compound, symmetry, system, theory, remark, result, expt.
In5GaN6, "P3m1, #156", "neutral N monovacancy (VN) (site 3 of 6), 36 atoms per supercell, pure elements as reference", PBE, -, energy of formation 1.27 eV, -
InGaAl2Se5S, Pm, -, PBEsol, -, formation energy from the elements -0.64 eV atom⁻¹, -
Ca3BN3, "P4/mmm, #123", "neutral N monovacancy (VN) (5-fold site), supercell of 28 atoms", PBE+D4, -, largest on-site spin moment 0.334 μ_B, -
Cd3Hg3Se2STe3, "Cm, #8", -, r2SCAN+D4, -, volume per atom 31.3 Å³/atom, -
hexagonal LaCl3, -, "S replacing Cl (SCl), 1-in-18 replacement", PBEsol, doubtful: it includes the strain energy of another functional's geometry, substitutional energy 2.86 eV, -
ordered Ga0.75Al0.25As, "I222, #23", "Zn replacing Al (ZnAl), doped at 1 in 4, biaxially strained by +0.5% in the (100) plane", AM05, doubtful: it includes the strain energy of another functional's geometry, substitutional energy 0.87 eV, -
zinc-blende CdSe, -, -, PBEsol, -, volume per atom 28.1 Å³/atom, CdSe (P63mc): volume 28.05 Å³/atom (diffraction)
(11-20)-oriented ZnSiN2 surface, "R3m, #160", film 7.7 angstroms in thickness, PBE, -, IP 5.52 eV, -
(010)-oriented ordered Hf0.5Ti0.5N surface, "Pmmn, #59", film 6.6 angstroms in thickness, PBEsol, -, work function Φ 2.54 eV, -
Mo8MnCoPt2Ni4, I4/mmm, -, PBE+rVV10L, -, calculated energy gap 0.00 eV, -
ZrTaN2, P-6m2, "V substituting for Zr, 1 in 9", PBE, -, N(E) within ~0.4 eV of EF 0.347 states/eV per atom, -
WC-type TaC, P-6m2, -, r2SCAN+SOC, -, N(E) within ~0.4 eV of EF 0.672 states/eV per atom, -
(0001)-oriented Mn3Ir surface, "P63/mmc, #194", film 8.1 angstroms in thickness, PBE, doubtful, average nearest-neighbour interatomic distance 2.379 Å; film thickness measured between the outermost atomic centers 6.063 Å; closest atom–atom distance 2.334 Å, -
PbSnBr4, "C2/m, #12", "two-dimensional structure, 1L", LDA, doubtful: it includes the strain energy of another functional's geometry, formation energy from the elements -1.02 eV atom⁻¹, -
(100)-oriented Lu2Pd2In surface, "P4/mbm, #127", film 3.8 angstroms in thickness, PBEsol, -, work function Φ 3.34 eV, -
(110)-oriented HfFeSe surface, "F-43m, #216", film 4.1 angstroms in thickness, PET-OMAD-S (machine-learned potential), -, surface energy per unit area 1.37 J/m2, -
ordered In0.5Ga0.5Se, "P63mc, #186", "two-dimensional structure, number of layers: 4", HSE06@PBE, -, calculated smallest valence-to-conduction band gap at the same k-point 1.227 eV, -
ordered Mg0.8Cd0.2O, "Immm, #71", -, LDA, -, bulk modulus 170 GPa, -
Ti, Fm-3m, "neutral H interstitial, 27-atom cell", PBEsol, -, N(E) within ~0.4 eV of EF 1.569 states/eV per atom, -
TaNb3AsP3, Pmm2, -, PBE, -, lattice parameter along the a axis 3.368 Å; b-axis lattice constant 3.379 Å; length of lattice vector c 11.53 Å, -
(001)-oriented rutile SnO2 surface, -, film 4.8 angstroms in thickness, HSE06@PBE, -, calculated smallest valence-to-conduction band gap at the same k-point 2.279 eV, "bulk SnO2 (P42/mnm): band gap 3.6 eV (300 K, optical)"
ordered Ga0.75Al0.25P, "Amm2, #38", "Sn replacing Ga (SnGa) (site 2 of 2), 1-in-12 replacement", PBE+D3(BJ), doubtful: it includes the strain energy of another functional's geometry, substitutional energy 1.79 eV, -
InScZnO4, R3m, "(11-20) surface, 6.8 Å film", PET-MAD-S 1.6 (machine-learned potential), -, surface energy per unit area 1.22 J/m2, -
Bi2Sb2Se3Te3, Pm, "sheet, 1 layer", PBE+D3(BJ), -, formation energy from the elements -0.15 eV atom⁻¹, -